SevenNet-0 (machine-learned potential) predicts that In2Sc5N7 (space group C2/m) (remark: without LO-TO splitting) has an ω_max(Γ) of 586 cm^-1. PBE predicts that perovskite potassium bismuthate (remark: without LO-TO splitting) has an ω_max(Γ) of 499 cm^-1. r2SCAN gives K2PtCl6-type MoRb2Cl6 (remark: without LO-TO splitting) an ω_max(Γ) of 331 cm^-1. MACE-MPA-0 (machine-learned potential) predicts that lanthanum lutetium oxide (space group P3m1) (+0.8% biaxial strain in the (0001) plane) (remark: without LO-TO splitting) has an ω_max(Γ) of 503 cm^-1. MACE-MPA-0 (machine-learned potential) gives Mo3Ta (space group Pm-3n) (remark: without LO-TO splitting) an ω_max(Γ) of 156 cm^-1. MACE-MPA-0 (machine-learned potential) predicts that CuCNTe (space group R3m) (remark: without LO-TO splitting) has an ω_max(Γ) of 2221 cm^-1. PBE gives ordered Ga0.4Al0.6P (space group I-4m2) (at 4.5 GPa) (remark: without LO-TO splitting) an ω_max(Γ) of 482 cm^-1. In the lab, unstrained SiC (3-layer polytype, F-43m) shows a highest zone-centre phonon of 795 cm⁻¹ (Raman). GFN1-xTB (tight binding) gives 2H-carborundum (+1.5% biaxial strain in the (0001) plane, other dimensions held) (remark: without LO-TO splitting) an ω_max(Γ) of 694 cm^-1. MACE-MPA-0 (machine-learned potential) gives SnVS4 (space group Imma) (remark: without LO-TO splitting) an ω_max(Γ) of 309 cm^-1. MACE-MPA-0 (machine-learned potential) gives Al2YLaO6 (space group I-42m) (remark: without LO-TO splitting) an ω_max(Γ) of 738 cm^-1. PBE predicts that BaAg2ZrTe4 (space group Cmm2) (remark: without LO-TO splitting) has an ω_max(Γ) of 233 cm^-1. PBE gives Mg2CdPAs (space group P3m1) (on the lattice of Mg2ZnPAs) (remark: without LO-TO splitting) an ω_max(Γ) of 327 cm^-1.